Benchmark for ErFe4B (P6/mmm)

Volume
- calculated, DFT (r2SCAN): 12.89 Å³/atom
- measured: 12.77 Å³/atom (diffraction)